Simulation summary

According to DFT-PBEsol, the (110) surface of Al2MnCu (P4/mmm) (4.0 Å film) has a mean NN distance of 2.507 Å, a distance between the top and bottom atomic planes of the slab of 2.207 Å and a smallest interatomic separation of 2.487 Å. In the lab, bulk ZrO2 (monoclinic, P21/c) shows a smallest direct gap of 5.3 eV (electron energy loss spectroscopy). At the HSE06@PBE level, polar orthorhombic ZrO2(100) (slab thickness = 10.6 Å) shows a theoretical minimum vertical band gap of 5.630 eV. At the DFT-r2SCAN level, Fe3 Re1 (P6_3/mmc) shows a formation energy per atom of 0.4 eV atom⁻¹. According to DFT-PBEsol, zinc-blende TiC(110) (slab thickness = 11.7 Å) (remark: doubtful: the gap is so narrow that the bands may be crossed or inverted) has a theoretical energy band gap of 0.1 eV. At the DFT-PBE level, Au1 Na2(100) (I4/mcm) (slab thickness = 14.8 Å) shows an electron work function of 2.5 eV. At the DFT-PBEsol level, PdNiSi (P-62m) shows a DOS within ~0.2 eV of EF of 0.239 states/eV per atom. At the PBE+U level, the (100) surface of NaScZn4N4 (P2/m) (17.3 Å film) (remark: doubtful: it includes the strain energy of another functional's geometry) shows a surface formation energy of 0.7 J/m^2. According to SevenNet-l3i5 (machine-learned potential), a neutral Ge-on-Si antisite (site 7 of 9) in GeSi9 (Cm) (30-atom cell, Si-rich) has an energy of formation of 0.0 eV. At the PET-OMat-S (machine-learned potential) level, PdAsP (Cc) shows an arithmetic mean of the Voigt and Reuss shear moduli of 43.45 GPa, a Hill-averaged Young's modulus of 112.4 GPa, a maximum phonon frequency at Γ (simulation cell) of 377.0 cm-1, an energy of mixing ΔE_mix (reference states: PdAs2 and PdP2, both in space group C2/c) of 23.92 meV atom⁻¹, a Poisson's ratio (Voigt–Reuss–Hill average) of 0.294 and a polycrystalline longitudinal sound velocity of 4.894 km s⁻¹. At the DFT (LDA) level, the (010) surface of In2GaAl2As5 (Cm) (8.3 Å film) shows an ionisation energy of 5.2 eV. According to DFT (LDA), a thin film exposing the (0001) face of Cd1 O3 Sn1 (slab thickness of about 15 Å, indexed in the ordered cell, Cd atoms nearest the surface replaced with Zn) has an electron affinity of 5.7 eV. According to r2SCAN+rVV10, the (100) surface of ε-Ag3Sn (Pmmn) (9.8 Å film) (remark: doubtful: it includes the strain energy of another functional's geometry) has a surface formation energy of 0.9 J/m^2. At the PW91 level, a thin film exposing the (0001) face of N4 Si3 (thickness ~7 Å, As replacing the outermost N atoms) shows an electron affinity of 4.2 eV. At the PBE0@PBE level, Al1 In1 N2(110) (I-42d) (slab thickness = 8.4 Å) shows an electron affinity of 3.8 eV. According to DFT-PBE, Hg1 Pb4 Pt1(100) (I422) (slab thickness = 11.3 Å) has a surface formation energy of 0.3 J/m^2. According to DFT-PBE, a freestanding sheet of Bi1 Sb1 Se1 Te2 (R3m) (3 ML) (remark: doubtful) has an ionisation energy of 4.4 eV. At the DFT-PBEsol level, the (001) surface of β-TaNO (P21/c) (10.2 Å film) shows an electron affinity of 5.2 eV. At the DFT (LDA) level, B20 NiSi(001) (slab thickness = 6.7 Å) shows a DOS within ~0.2 eV of EF of 0.370 states/eV per atom. Measurements on SiO2 (amorphous) find an ionisation energy of 9.4 eV. At the DFT-PBE level, the (110) surface of orthorhombic tridymite (SiO2) (C2221) (4.3 Å film) shows an ionisation energy of 8.4 eV. According to PBE+D3(BJ), V_Si[0] in Ge1 N4 Si2 (I-42d) (calculated in a cell of 28 atoms) has a total magnetic moment per cell of 4 μ_B and a maximum local spin moment of 0.457 μ_B. According to DFT-PBE, S1 Se1 Sn2(100) (Pmn2_1) (slab thickness = 4.1 Å) has a surface formation energy of 0.2 J/m^2. At the rigid-ion Morse (force field) level, monoclinic Li2ZrO3 (C2/c) shows an atomic volume of 10 Å3/atom. According to PET-MAD-S 1.6+D3(BJ) (machine-learned potential), HfZrBr8 (P2) has an arithmetic mean of the Voigt and Reuss shear moduli of 7.96 GPa, a Hill-averaged Young's modulus of 19.72 GPa, a maximum phonon frequency at Γ (simulation cell) of 278.8 cm-1 and a Poisson's ratio (Voigt–Reuss–Hill average) of 0.239. At the DFT-PBEsol level, V_Al[0] in Al1 Tc2 (I4/mmm) (calculated in a cell of 27 atoms) shows a DOS within ~0.4 eV of EF of 0.526 states/eV per atom. According to DFT-HSE06, a thin film exposing the (001) face of Pb1 Se1 (thickness ~9 Å, Sr replacing the outermost Pb atoms) has an electron affinity of 2.7 eV. According to PBEsol+D3(BJ), In2Sb2SeTe5 (Cm) (remark: doubtful: it includes the strain energy of another functional's geometry) has a formation energy per atom of -0.2 eV atom⁻¹. According to TPSS, V_Na[0] in monoclinic NaOH (calculated in a cell of 24 atoms) has a total magnetic moment per cell of 1 μ_B and a maximum local spin moment of 0.152 μ_B. According to optB88-vdW, Nb1 Se2 Te2 W1 (P3m1) (remark: doubtful: the average over energy may be far from the value at the Fermi level itself, and can even change the other way) has a DOS within ~0.4 eV of EF of 0.465 states/eV per atom. At the TPSS level, Al1 Cd1 In1 O4(11-20) (R3m) (slab thickness = 8.4 Å) shows an ionisation energy of 5.8 eV. According to DFT-PBEsol, Mn1 Nb1 Si2(001) (P2_1) (slab thickness = 9.5 Å) has an electron work function of 3.5 eV. At the DFT (LDA) level, Ge1 Si1(010) (Amm2) (13.9-Å-thick slab passivated with hydrogen) shows an electron affinity of 3.8 eV. At the PW91 level, C_N (site 1 of 2) in Ga1 N3 Sc2 (Immm) (substituted fraction x = 1/15) (remark: doubtful: it includes the strain energy of another functional's geometry) shows an energy of substitution of 3.8 eV.